Calculated properties

Crystal	Space group	Method	Result	expt.
Ca4NiCo3	Pmm2	DFT (PBEsol)	a-axis lattice constant 3.938 Å; length of lattice vector b 4.288 Å; c lattice constant 10.04 Å; density ρ 3.876 g cm⁻³; average nearest-neighbour interatomic distance 2.513 Å; average distance d_avg from Ca to the 7 nearest atoms 3.021 Å	-
hexagonal ZnPd₃	P6₃/mmc	DFT (PBEsol)	a-axis lattice constant 5.451 Å; c lattice constant 4.432 Å; density ρ 11.20 g cm⁻³; average nearest-neighbour interatomic distance 2.706 Å; average distance d_avg from Zn to the 12 nearest atoms 2.718 Å	-
cubic Mn₂CoAl	F4̄3m	DFT (r2SCAN)	a-axis lattice constant 5.907 Å; density ρ 6.311 g cm⁻³; average nearest-neighbour interatomic distance 2.558 Å; average distance d_avg from Al to the 8 nearest atoms 2.558 Å	a = 5.798 Å (polycrystal, powder X-ray diffraction)
tetragonal LaZnSi	I4₁md	DFT (r2SCAN)	a-axis lattice constant 4.287 Å; c lattice constant 14.67 Å; density ρ 5.725 g cm⁻³; average nearest-neighbour interatomic distance 2.710 Å; average distance d_avg from Zn to the 3 nearest atoms 2.460 Å	-